First-principles data

| crystal | symmetry | case | theory | volume [Å³/atom] | lab value |
|---|---|---|---|---|---|
| Sn4AsF4Cl | Cm | +3% biaxial strain in the (010) plane | vdW-DF2 | 26.2 | - |
| Li2NbAsO6 | R3 | - | SevenNet-0 (machine-learned potential) | 10.9 | - |
| GaAlSb2 | R3m | - | PET-OMat-S (machine-learned potential) | 30.1 | - |
| CaMgAsI | Pmm2 | - | PBE+D3(BJ) | 35.9 | - |
| W3MoSe4Te4 | Pm | -2.4% uniaxial strain along [100] | rev-vdW-DF2 | 22.9 | - |
| TaTi4C5 | R-3m | +1.5% uniaxial strain along [0001] | DFT (r2SCAN) | 10.5 | - |
| Ga3NPAs | P3m1 | - | PET-OMat-S (machine-learned potential) | 18.6 | - |
| pyrite iridium(IV) oxide | - | - | MACE-MPA-0 (machine-learned potential) | 10.2 | IrO2 (P42/mnm): volume 10.68 Å³/atom (diffraction) |
| Hf2ZrTiO8 | C2/m | -1.5% biaxial strain in the (001) plane | DFT-PBE | 12.1 | - |
| Cr3Co3Ir2 | P-6m2 | - | PET-MAD-S 1.6 (machine-learned potential) | 11.6 | - |
| Ga4P3As | Amm2 | at 1.5 GPa | PET-MAD-S 1.6 (machine-learned potential) | 20.4 | - |
| Ag (metallic silver) | - | - | RPBE | 18.6 | volume 16.87 Å³/atom (diffraction) |